Calculations on Sr4ZrPb3O12 (P-1) with GGA-PBEsol (remark: without LO-TO splitting) yield a top zone-centre optical mode of 673 cm-1. When BiSb3Te6 (alloy, R-3m) is measured, the band gap is 0.17 eV (FTIR absorption edge). With r2SCAN+D3(BJ), we obtain for BiSb3Te6 (Cm) a calculated E_gap of 0.27 eV. Calculations on CaMgAsBr (P4/nmm) with r²SCAN yield a ΔHf of -1.38 eV atom⁻¹. With GGA-PBEsol, we obtain for CaNi2P2 (I4/mmm) (remark: without LO-TO splitting) a top zone-centre optical mode of 381 cm-1. Calculations on SnGe2SiO8 (Cmmm) with GGA-PBEsol yield a directionally averaged hole effective mass (harmonic mean) of 1.388 m₀, a Hill-averaged shear modulus GH of 130.0 GPa, a polycrystalline Young's modulus (Hill) of 327.9 GPa, a Poisson's ratio (Hill) of 0.261 and a longitudinal wave velocity of the polycrystalline aggregate of 8.175 km s⁻¹. With LDA, we obtain for TiSi4C5 (R3m) a calculated E_gap of 1.07 eV. Calculations on CuYSn (P6_3mc) with r²SCAN (remark: without LO-TO splitting) yield a top zone-centre optical mode of 195 cm-1. Calculations on CaHfPt2Al (I-4m2) with WC yield a N(E) within ~0.2 eV of EF of 0.677 states/eV per atom. With WC, we obtain for BaSrAgBi (F-43m) a mean atomic volume of 33.4 A^3/atom. With GGA-PBEsol, we obtain for Mn2Au3Cu (P4/mmm) a ΔHf of -0.01 eV atom⁻¹. With GGA-PBEsol, we obtain for MgO2 (Pa-3) (-4.5% biaxial strain in the (001) plane) a strain-induced change in total energy of 38.13 meV/atom and a mean biaxial stress (tension positive) of -15.32 GPa. With SevenNet-l3i5 (machine-learned potential), we obtain for Ta5Mn (P4/mmm) a mean atomic volume of 17.1 A^3/atom. With GGA-PBEsol, we obtain for WTaMoRu (P4mm) a C13 of 195.1 GPa, a C33 of 451.2 GPa, a C44 of 120.3 GPa, a Drude plasma energy ħω_p averaged over directions of 4.140 eV, an intraband plasma energy for polarisation parallel to the basal plane of 4.285 eV and a Drude plasma frequency for light polarized along c of 3.834 eV. Calculations on SnGeS4 (P-42c) with r²SCAN (remark: doubtful) yield an electron effective mass m* of 0.27 m₀. Calculations on ZnV2Te4 (C2/m) with PBEsol+SOC yield a net magnetic moment μ of 0.58 Bohr magnetons per atom. Calculations on Al4PAs2Sb (Pmm2) with GFN1-xTB (tight binding) yield a mean atomic volume of 22.3 A^3/atom.